First-principles data

compound & space group & system & theory & remark & result & experiment \\
\hline
La3RuSn & Fmmm & - & r²SCAN-L & - & average DOS within approximately ±0.2 eV of the Fermi level 1.076 states/eV per atom & - \\
Co2PtNi & P4/mmm & (001) biaxial strain, ε = -1.6% & PBEsol+SOC & - & average DOS within approximately ±0.2 eV of the Fermi level 1.024 states/eV per atom; maximum spin magnetic moment on a single atom 1.727 Bohr magnetons; maximum absolute site-resolved orbital moment m_orb 0.088 Bohr magnetons & - \\
Pd7PbP2 & I4/mmm & +2.4% biaxial strain in the (001) plane & WC & doubtful & average DOS within approximately ±0.2 eV of the Fermi level 0.515 states/eV per atom & - \\
TiCr2S6 & C2/m & [010] axis strained uniaxially by +0.75% & rVV10 & - & average DOS within approximately ±0.2 eV of the Fermi level 0.474 states/eV per atom; spin polarization ratio near the Fermi energy 66.64 %; maximum spin magnetic moment on a single atom 2.273 Bohr magnetons; E(ε) − E(0) 0.315 meV atom⁻¹; axial stress under uniaxial loading (tensile positive) 0.818 GPa & - \\
Ba2Mn3O5 & Immm & - & DFT (r2SCAN) & - & average DOS within approximately ±0.2 eV of the Fermi level 0.137 states/eV per atom; spin polarization ratio near the Fermi energy 38.39 %; maximum spin magnetic moment on a single atom 4.381 Bohr magnetons & - \\
W2MoCo & R-3m & - & DFT (PBEsol) & - & average DOS within approximately ±0.2 eV of the Fermi level 0.976 states/eV per atom; Fermi-surface average of v_F 3.957 10⁵ m/s; spin polarization ratio near the Fermi energy -7.10 %; maximum spin magnetic moment on a single atom 0.751 Bohr magnetons & - \\
CdIr2Ga2 & P4/mbm & fixed MgIr2Ga2 cell & DFT (r2SCAN) & - & average DOS within approximately ±0.2 eV of the Fermi level 0.239 states/eV per atom & - \\
V7Mo & I4/mmm & - & OFR2 & - & average DOS within approximately ±0.2 eV of the Fermi level 1.579 states/eV per atom & - \\
BaLaC & P4/nmm & fixed BaLaO cell & hybrid DFT (HSE06) & - & average DOS within approximately ±0.2 eV of the Fermi level 0.666 states/eV per atom & - \\
RhSn2 & I4/mcm & - & BLYP & - & average DOS within approximately ±0.2 eV of the Fermi level 0.406 states/eV per atom & - \\
Mn3Sn & Pm-3n & - & DFT (r2SCAN) & not the ground state & average DOS within approximately ±0.2 eV of the Fermi level 0.591 states/eV per atom; spin polarization ratio near the Fermi energy -67.08 %; maximum spin magnetic moment on a single atom 3.829 Bohr magnetons; total energy with respect to the P63/mmc structure 28.77 meV atom⁻¹ & Mn3Sn (P63/mmc): ordered moment 3 μB (for Mn, by neutron diffraction) \\
Fe2PtNiN & P4/mmm & pressurized to 10 GPa & TM & - & average DOS within approximately ±0.2 eV of the Fermi level 0.697 states/eV per atom; spin polarization ratio near the Fermi energy -67.18 %; maximum spin magnetic moment on a single atom 2.657 Bohr magnetons & - \\